| Compound | Space group | System | Theory | Volume per atom [Å3/atom] | measured |
|---|---|---|---|---|---|
| Pb3PSb | P3m1 | pressurized to 2 GPa | MACE-MPA-0 (machine-learned potential) | 30 | - |
| MgZnO2 | Pmc21 | +1% uniaxial strain along [100] | DFT (r2SCAN) | 12 | - |
| Cd2ZnTe3 | I-4m2 | at 2 GPa | BLYP | 35 | - |
| SrCaRu2O6 | I-42m | -2% uniaxial strain along [100] | SevenNet-0 (machine-learned potential) | 12 | - |
| Al8P2As3Sb3 | P3m1 | - | DFT (r2SCAN) | 25 | - |
| Co4GeSi3 | P21 | uniaxially strained by +1.2% along [010] | DFT (r2SCAN) | 12 | - |
| hafnium oxide HfO2 | Pa-3 | - | RPBE | 12 | HfO2 (P21/c): volume 11.53 Å³/atom (diffraction) |
| BaSnHf2O6 | P4/mmm | - | DFT (PBE) | 14 | - |
| ZnSiO3 | Ibam | -0.75% uniaxial strain along [100] | DFT (r2SCAN) | 14 | unstrained ZnSiO3 (C2/c): volume 11.05 Å³/atom (diffraction) |
| fcc Ru | - | - | DFT (PBE) | 14 | Ru (P63/mmc): volume 13.57 Å³/atom (diffraction) |
| WMoGeSi3 | Amm2 | biaxially strained by +0.5% in the (100) plane | PET-OMat-S (machine-learned potential) | 14 | - |
| SnGeO4 | Cmmm | uniaxially strained by +2% along [001] | PET-MAD-S 1.6 (machine-learned potential) | 11 | - |